{"compound": "HgCN2", "space_group": "P21/c", "system": "+3% biaxial strain in the (010) plane", "method": "rVV10", "computed band gap [eV]": 1.7}
{"compound": "Nb2Mo4IrPt", "space_group": "Pm", "method": "LDA", "density of states within about 0.2 eV of the Fermi level [states/eV per atom]": 1.156}
{"compound": "HfTiInAl", "space_group": "P4mm", "method": "PET-OMat-S (machine-learned potential)", "energy of formation [eV/atom]": -0.3}
{"compound": "CsRbV2P4", "space_group": "F-43m", "method": "r²SCAN", "lowest optical phonon at the zone centre (negative if imaginary) [cm⁻¹]": 15.79}
{"compound": "Pt5Ag3", "space_group": "R-3m", "method": "PET-MAD-S 1.6 (machine-learned potential)", "shear modulus (Hill average) [GPa]": 55.46, "Young's modulus (Hill average) [GPa]": 150.9, "elastic constant C11 [GPa]": 313.4, "elastic constant C12 [GPa]": 148.3, "elastic constant C13 [GPa]": 119.9, "elastic constant C33 [GPa]": 244.8}
{"compound": "BaAu2TiTe4", "space_group": "I222", "method": "r²SCAN", "remark": "doubtful", "mean electron mass [m_e]": 1.27}
{"compound": "SnPbAuCl7", "space_group": "P1", "method": "r²SCAN", "volume [Å³/atom]": 28}
{"compound": "InAl2NAs2", "space_group": "P3m1", "system": "(0001) biaxial strain, ε = -1%", "method": "r²SCAN", "strain normal to the (0001) plane [%]": 0.502}
{"compound": "Ni6Zn2N", "space_group": "P4/mmm", "method": "HSE06", "computed band gap [eV]": 0.0}
{"compound": "BaLa2Ga3", "space_group": "P4/mmm", "method": "MACE-MPA-0 (machine-learned potential)", "volume [Å³/atom]": 29}
{"compound": "La2Cu2Zn", "space_group": "Immm", "method": "r²SCAN", "density [g/cm³]": 7.163, "mean distance to the nearest neighbour [Å]": 2.787, "lattice constant a [Å]": 4.380, "lattice constant b [Å]": 5.316, "lattice constant c [Å]": 9.364, "mean distance from the Cu site to its 10 nearest neighbours [Å]": 2.931}
{"compound": "Hg7Cu", "space_group": "Fmmm", "system": "with the lattice vectors of Ag7Cu", "method": "HSE06", "remark": "doubtful", "density of states within about 0.2 eV of the Fermi level [states/eV per atom]": 0.307}
{"compound": "Co3CuN", "space_group": "Pm-3m", "method": "PET-OMat-S (machine-learned potential)", "lowest optical phonon at the zone centre (negative if imaginary) [cm⁻¹]": 141.2}
{"compound": "ZnCdSi2Ge2O10", "space_group": "C2", "method": "r²SCAN", "highest zone-centre vibration of the computed cell [cm⁻¹]": 936.8}
{"compound": "GaAl2P2As", "space_group": "I-4m2", "system": "(001) biaxial strain, ε = +4.5%", "method": "HSE06", "computed band gap [eV]": 1.7}
{"compound": "ScNi2In", "space_group": "Fm-3m", "method": "HSE06", "density of states within about 0.2 eV of the Fermi level [states/eV per atom]": 0.441, "mean Fermi velocity [10⁵ m/s]": 6.921}
{"compound": "Y2ZnIn", "space_group": "Fm-3m", "system": "+1.5% (110) biaxial strain, out-of-plane dimension fixed", "method": "HSE06", "computed band gap [eV]": 0.0}
{"compound": "BeZn3S3Te", "space_group": "P3m1", "method": "PET-MAD-S 1.6 (machine-learned potential)", "bulk modulus [GPa]": 68}
{"compound": "Zr2TiGa", "space_group": "P4/mmm", "method": "SevenNet-l3i5 (machine-learned potential)", "remark": "without LO-TO splitting", "top optical phonon [cm-1]": 191}
{"compound": "Mg4Pt2InAl", "space_group": "P-6m2", "method": "PET-OMAD-S (machine-learned potential)", "lowest optical phonon at the zone centre (negative if imaginary) [cm⁻¹]": 60.89}
{"compound": "In2GaAlSe4", "space_group": "C2", "method": "HSE06", "computed smallest direct gap [eV]": 2.277}
{"compound": "PtTeSe", "space_group": "P3m1", "method": "MACE-MPA-0 (machine-learned potential)", "volume [Å³/atom]": 24}
{"compound": "monoclinic calcium acetylide-II", "experiment": "CaC2 (P-1): volume = 16.32 Å³/atom (diffraction)", "method": "HSE06", "volume [Å³/atom]": 16}
{"compound": "BaLaPd2P2", "space_group": "P-3m1", "method": "PBEsol", "lowest optical phonon at the zone centre (negative if imaginary) [cm⁻¹]": 68.99, "resistivity from phonons at 300 K (in the basal plane) [μΩ cm]": 16.11, "resistivity from phonons at 300 K (along c) [μΩ cm]": 621.7, "electron-phonon coupling constant λ": 0.262, "electrons' mean free path at 300 K [nm]": 11.70}
{"compound": "monoclinic gallium(III) oxide", "system": "(001) biaxial strain, ε = -2%", "experiment": "unstrained Ga2O3 (C2/m): refractive index = 1.92 (at 589 nm); unstrained Ga2O3 (β, C2/m): electronic permittivity = 3.6", "method": "r²SCAN+D3(BJ)-ATM", "mean electronic relative permittivity": 3.757, "long-wavelength refractive index (mean over directions)": 1.938}
{"compound": "LaBiO2Se", "space_group": "P21/m", "method": "PBEsol", "shear modulus (Hill average) [GPa]": 19.75, "Young's modulus (Hill average) [GPa]": 54.73, "Poisson's ratio (Hill average)": 0.385, "longitudinal speed of sound in a polycrystal [km/s]": 3.788, "transverse speed of sound in a polycrystal [km/s]": 1.636}
{"compound": "Ta2VFe3", "space_group": "R-3m", "method": "r²SCAN", "remark": "doubtful", "energy of formation [eV/atom]": -0.1}
{"compound": "CaCl2 (calcium chloride)", "space_group": "P-3m1", "method": "rev-vdW-DF2", "remark": "without LO-TO splitting", "top optical phonon [cm-1]": 246}
{"compound": "MgCdS2", "space_group": "R3m", "method": "WC", "energy of formation [eV/atom]": -1.0}
{"compound": "Ag2CdVS2Te2", "space_group": "Fmm2", "method": "PBEsol+SOC", "density of states within about 0.2 eV of the Fermi level [states/eV per atom]": 0.385, "largest spin moment on one atom [μB]": 1.157, "largest orbital moment on one atom, in size [μB]": 0.049}
{"compound": "Ca2Au3Si", "space_group": "Pmm2", "method": "PBEsol", "volume [Å³/atom]": 21}
{"compound": "Ni2CuIn", "space_group": "Fm-3m", "method": "PBEsol", "volume [Å³/atom]": 13}